First-principles data

PET-OMAD-S+D3(BJ) (machine-learned potential) run on Ga5BAs6 (Pmm2) finished: enthalpy of formation = -0.16 eV/atom
vdW-DF-cx run on CsHf2N3 (P-3m1) finished: enthalpy of formation = -1.50 eV/atom
OFR2 run on ZrZnIn2 (P4/mmm) finished: enthalpy of formation = -0.33 eV/atom
DFT (LDA) run on Ga3AlP2As2 (Amm2) (remark: doubtful: it includes the strain energy of another functional's geometry) finished: enthalpy of formation = -0.39 eV/atom
DFT (PBEsol) run on CdHgSTe (Pm) finished: enthalpy of formation = -0.31 eV/atom
PET-OMat-S (machine-learned potential) run on ZnAl4Sb4S (R3m) finished: enthalpy of formation = -0.25 eV/atom
DFT (LDA) run on Cu2ZrP2 (P-3m1) finished: enthalpy of formation = -0.74 eV/atom
DFT (PBEsol) run on SrLaAu2P2 (P-3m1) finished: enthalpy of formation = -1.01 eV/atom
DFT (PBEsol) run on Sr3Ag2Cd2P4 (P-3m1) finished: enthalpy of formation = -0.72 eV/atom
DFT (PBEsol) run on TaNbRu (Fmmm) finished: enthalpy of formation = -0.07 eV/atom
PET-OMat-S (machine-learned potential) run on Zr8Co2FeNi (P422) finished: enthalpy of formation = -0.25 eV/atom
hybrid DFT (HSE06) run on CsBH4 (F-43m) finished: enthalpy of formation = -0.43 eV/atom [observed: CsBH4 (Fm-3m): formation enthalpy = -63 kcal/mol]
DFT (LDA) run on W5Ru3 (Pm) (remark: doubtful: it includes the strain energy of another functional's geometry) finished: enthalpy of formation = 0.16 eV/atom
hybrid DFT (HSE06) run on TiRu (Cmmm) (remark: doubtful: it includes the strain energy of another functional's geometry) finished: enthalpy of formation = -0.50 eV/atom [observed: TiRu (Pm-3m): formation enthalpy = -0.798 eV per atom (by calorimetry)]
hybrid DFT (HSE06) run on Na4Be4AsP3 (Imm2) finished: enthalpy of formation = -0.53 eV/atom
SevenNet-0 (machine-learned potential) run on ZnNi4AlP (P4/mmm) finished: enthalpy of formation = -0.47 eV/atom
optPBE-vdW run on Na2Ga2SeTe3 (C2) finished: enthalpy of formation = -0.67 eV/atom
DFT (r2SCAN) run on ordered ZnSe0.5Te0.5 (Pmn2_1) finished: enthalpy of formation = -0.69 eV/atom
optB88-vdW run on MnSnS4 (P2/m) (remark: doubtful: it includes the strain energy of another functional's geometry) finished: enthalpy of formation = -0.59 eV/atom
DFT (r2SCAN) run on Rb2AgCl7 (I4/mmm) finished: enthalpy of formation = -1.12 eV/atom
DFT (r2SCAN) run on YAuOS (R-3m) finished: enthalpy of formation = -2.01 eV/atom
DFT (r2SCAN) run on Ba2AlTaO6 (P4/mmm) finished: enthalpy of formation = -3.29 eV/atom
GAM run on CsGaH4 (F-43m) finished: enthalpy of formation = -0.15 eV/atom
mBEEF run on Na3Sr3P2Sb (P-62m) finished: enthalpy of formation = -0.93 eV/atom